Crystal  Symmetry  System  Method  Remark  Result  experiment
WMoS3Se  -  As_S center (site 2 of 3) in a sheet, 5.56% As doping  r²SCAN  doubtful  work function 5.67 eV  -
orthorhombic CuGaO2 (copper gallium oxide)  Pna21  In_Ga center, 12.5% In doping  HSE  doubtful: the cell isn't fully relaxed  calculated widest gap near the Fermi level 1.075 eV; calculated gap between filled and empty levels 1.075 eV  undoped CuGaO2 (Pna21): band gap 1.47 eV (powder, diffuse reflectance absorption edge)
Fe7Ni2  -  (0001) film, about 7 Å thick ({111} on the underlying cubic axes), with Co for the outermost Fe  HSE  -  calculated band gap 0.00 eV  -
(100) tetragonal PbSn4SeTe4 surface  I4/mmm  film thickness 4.4 Å  rev-vdW-DF2  -  electron affinity 3.77 eV  -
Rb2TcBr2I4  C2/m  (001) surface, 12.6 Å film  r²SCAN+SOC  -  calculated band gap 0.00 eV  -
Sn4SeS3C4N4F4  Pm  -  optPBE-vdW  -  volume 20.7 Å³ per atom  -
trigonal PoBiBr  P3m1  freestanding sheet, 2-layer-thick film  r²SCAN+D3(BJ)  -  hole mass (harmonic mean over directions) 1.018 m_e  -
hexagonal palladium monotelluride  -  Br_Te center, 1/16 substitution  DFT-LDA  -  density of states within about 0.4 eV of the Fermi level 0.540 states/eV per atom  -